## Mo<sub>2</sub>W<sub>2</sub>S<sub>5</sub>Se<sub>3</sub> (#156), (0001) biaxial strain, ε = +3.6%
GFN1-xTB (tight binding) results
remark: doubtful: it relaxed to a cell whose proportions differ from the given one's by over 8%; without LO-TO splitting
highest phonon wavenumber at q = 0 (without LO–TO splitting): 412 cm^-1

## 3C-aluminium nitride, uniaxial strain ε = -1% along [001]
r2SCAN results
static dielectric constant: 8.0
experiment: AlN (F-43m): static permittivity = 8.07 (film, from the ellipsometric dielectric function)

## TaN (tantalum(III) nitride) (#187)
LDA results
polycrystalline shear wave velocity: 4.143 km/s
Debye temperature (elastic): 624.3 K

## PbSbAsO6 (P-31c), +2.4% biaxial strain in the (0001) plane
r2SCAN+rVV10 results
remark: doubtful: it includes the strain energy of another functional's geometry
elastic strain energy: 22.53 meV/atom

## HfZr3O8 (Pmm2), +1.6% biaxial strain in the (100) plane
PET-OMat-S (machine-learned potential) results
elastic strain energy: 4.525 meV/atom
mean in-plane normal stress in the tension-positive convention: 3.728 GPa

## Sb2TiAlO6 (Pmm2, no. 25), at 7.5 GPa
r2SCAN results
DOS within ~0.2 eV of E<sub>F</sub>: 0.152 states/eV per atom
spin polarization ratio near the Fermi energy: 58.16 %
max. atomic spin moment m<sub>s</sub>: 0.570 μ_B

## SnGe<sub>6</sub>Si (#8), (001) biaxial strain, ε = +3%
LAK results
DOS within ~0.2 eV of E<sub>F</sub>: 0.014 states/eV per atom

## MnCr<sub>3</sub>Se<sub>4</sub> (#10), +3.6% [100] uniaxial strain, lateral dimensions fixed
PET-OMat-S (machine-learned potential) results
elastic strain energy: 6.030 meV/atom
uniaxial stress (tension positive): 2.984 GPa